DFT results

[DFT-r2SCAN] VRuRh in P63/mmc: G-modulus = 113 GPa, modulus of elasticity in tension = 299 GPa, Poisson's ratio = 0.32, ρ = 10.5 g/cc, hydrostatic bulk modulus = 277 GPa, universal anisotropic index = 0.27
[r²SCAN+rVV10] AuBaLaSTe2 in Cmcm, orthorhombic: ⟨q_Bader⟩(Ba) = 1.43 e, ⟨q_Bader⟩(La) = 1.78 e, ⟨q_Bader⟩(Au) = -0.26 e, ⟨q_Bader⟩(Te) = -0.95 e, ⟨q_Bader⟩(S) = -1.05 e
[r²SCAN shifted to the HSE06 gap] Br2F4NaSb in P4_2/m, tetragonal: zero-frequency electronic refractive index = 1.61, ion-clamped dielectric constant = 2.59, real part of the complex refractive index at 589 nm = 1.64, Δn (long-wavelength limit) = 0.122, birefringence Δn at 589 nm = 0.136, constringence = 32
[DFT-r2SCAN] SSbY in P4/nmm, tetragonal: average imaginary part of the interband relative permittivity (800–2500 nm) = 4.1
[DFT-r2SCAN] Pd4Sc2Zn3 in C2/m, monoclinic: 450 nm reflectance = 46 %, 550 nm reflectance = 50 %, 633 nm reflectance = 60 %, 650 nm reflectance = 62 %
[DFT-r2SCAN] Ni5Pt6 in P1: 3d orbital population per Ni atom (occupied states) = 8.7, centroid of the occupied Ni 3d PDOS (E_F = 0) = -2.19 eV, 5d orbital population per Pt atom (occupied states) = 9.0, centroid of the occupied Pt 5d PDOS (E_F = 0) = -3.70 eV
[r²SCAN+rVV10] RbNa5I6 in C2/m: 4p orbital population per Rb atom (occupied states) = 6.0, Rb 4p-band center vs. VBM (occupied states) = -9.41 eV, 5p orbital population per I atom (occupied states) = 5.7, I 5p-band center vs. VBM (occupied states) = -0.90 eV
[r²SCAN+rVV10] AuLaS in R-3m, rhombohedral: centroid of the occupied S 3p PDOS (E_F = 0) = -3.51 eV
[r²SCAN+rVV10] Bi2Mg2Rh in I4_1/amd, tetragonal: plasma frequency = 3.55 eV, RMS Fermi velocity = 5.56 ×10⁵ m/s, λ × ρ_0 = 22.5 ×10⁻¹⁶ Ω m², ħω_p,min = 3.55 eV, largest intraband plasma frequency = 3.56 eV, product of resistivity and electron mean free path along the most favourable axis = 21.7 ×10⁻¹⁶ Ω m²
[DFT-r2SCAN] Pd5PtIn2 in Pbam: interband contribution to ε_2 at 3 eV = 11, interband contribution to ε_2 at 5 eV = 5.4
[DFT-r2SCAN] GeSiTi in Fdd2, orthorhombic: 3d orbital population per Ti atom (occupied states) = 3.1, centroid of the occupied Ti 3d PDOS (E_F = 0) = -1.82 eV, 4s orbital population per Ge atom (occupied states) = 1.4, centroid of the occupied Ge 4s PDOS (E_F = 0) = -8.66 eV, 4p orbital population per Ge atom (occupied states) = 2.8, centroid of the occupied Ge 4p PDOS (E_F = 0) = -3.95 eV
[r²SCAN+U] Cs2NaO12Pu3 in R-3m, rhombohedral: E_hull = 37 meV atom⁻¹, ρ = 6.15 g/cc
[DFT-r2SCAN] Ca3Mg5 in Cmmm, orthorhombic: elastic modulus c44 = 7.4 GPa, elastic modulus c55 = 32.8 GPa, elastic modulus c66 = 28.5 GPa
[r²SCAN+U] BaAg2MnV2O8 in P-3: net spin moment = 0.36 μB per atom
[DFT-r2SCAN] VFe2Co in F-43m: 3d orbital population per V atom (occupied states) = 4.0, centroid of the occupied V 3d PDOS (E_F = 0) = -2.45 eV, 3d orbital population per Fe atom (occupied states) = 6.7, centroid of the occupied Fe 3d PDOS (E_F = 0) = -2.84 eV, 3d orbital population per Co atom (occupied states) = 7.7, centroid of the occupied Co 3d PDOS (E_F = 0) = -3.01 eV
[DFT-r2SCAN] GaTcTi2 in P4/mmm, tetragonal: enthalpy of formation = -0.62 eV atom⁻¹
[r²SCAN+rVV10] CeI6Mg in P-31m, trigonal: V_zz at the Mg nucleus = -0.33 ×10²¹ V/m², asymmetry parameter of the electric field gradient at Mg = 0.00, magnitude of C_Q(Mg) = 1.59 MHz, highest Mg NQR frequency = 0.477 MHz, V_zz at the I nucleus = -17.3 ×10²¹ V/m², asymmetry parameter of the electric field gradient at I = 0.74
[r²SCAN+rVV10] Fr4O4Pt in I4/m, tetragonal: plasma frequency = 1.17 eV, RMS Fermi velocity = 1.97 ×10⁵ m/s, λ × ρ_0 = 70.9 ×10⁻¹⁶ Ω m², ħω_p,min = 0.45 eV, largest intraband plasma frequency = 1.92 eV, product of resistivity and electron mean free path along the most favourable axis = 26.3 ×10⁻¹⁶ Ω m²
[DFT-r2SCAN] CsFeLiS2 in Cmme, orthorhombic: mean atomic volume = 23.4 Å³ per atom
[DFT-r2SCAN] Ca3Cl2Cu2O4 in I4/mmm, tetragonal: elastic modulus c11 = 225 GPa, elastic modulus c12 = 98.5 GPa, elastic modulus c13 = 32.2 GPa, elastic modulus c33 = 50.2 GPa, elastic modulus c44 = 33.4 GPa, elastic modulus c66 = 89.6 GPa
[DFT-r2SCAN] Hf3Mn2Au in P4/mmm: magnitude of the Mn spin magnetic moment with spin-orbit coupling = 3.15 μB
[r²SCAN+rVV10] F4Sn in Cmmm, orthorhombic: mean atomic volume = 12.6 Å³ per atom [measured: F4Sn (I4/mmm): volume = 13.01 Å³/atom (diffraction)]
[r²SCAN+rVV10] AcBr2I in Cmcm, orthorhombic: ⟨q_Bader⟩(Ac) = 2.15 e, ⟨q_Bader⟩(I) = -0.68 e, ⟨q_Bader⟩(Br) = -0.74 e
[r²SCAN+rVV10 shifted to the HSE06 gap] Cl6Cu2Tc in R-3, rhombohedral: computed blueshift of the absorption onset from the bandgap = 0.06 eV, direct absorption onset at α = 10 μm⁻¹ = 1.99 eV, coefficient of direct absorption for 589 nm light = 32 per μm, theoretical maximum power conversion efficiency of a 0.5 μm thick solar cell from direct absorption = 23.2 %